K3CuS2 [R-3c, #167] | r²SCAN+rVV10 | volume 29.8 Å³ per atom
GaSiSe [R-3m] | r²SCAN+rVV10 | volume 23.2 Å³ per atom
CoCl2·2H2O [C2/m, #12] | r²SCAN+U+rVV10 | volume 11.8 Å³ per atom [measured: volume 12.24 Å³/atom (298 K, diffraction)]
InAsO3 [R3m] | r²SCAN | volume 15.6 Å³ per atom
Ca2Sb2S5 [P2_1/c, #14] | r²SCAN+rVV10 | volume 25.1 Å³ per atom [measured: volume 25.33 Å³/atom (diffraction)]
NaGe2VO6 [C2/c] | r²SCAN+U | volume 11.6 Å³ per atom [measured: volume 11.60 Å³/atom (diffraction)]
CoTe6O13 [P-1, #2] | r²SCAN+U | volume 14.4 Å³ per atom [measured: CoTe6O13 (R-3): volume 14.15 Å³/atom (298 K, diffraction)]
BaYAuTe2Se [Cmcm, #63] | r²SCAN+rVV10 | volume 29.6 Å³ per atom
MgNi2H3 [Cmce, #64] | r²SCAN | volume 7.6 Å³ per atom
stannite Ag2CdSnSe4 | r²SCAN+rVV10 | volume 27.5 Å³ per atom
CuRhF6 [R-3, #148] | r²SCAN | volume 11.4 Å³ per atom
LaPtO3 [Pbcm, #57] | r²SCAN | volume 15.0 Å³ per atom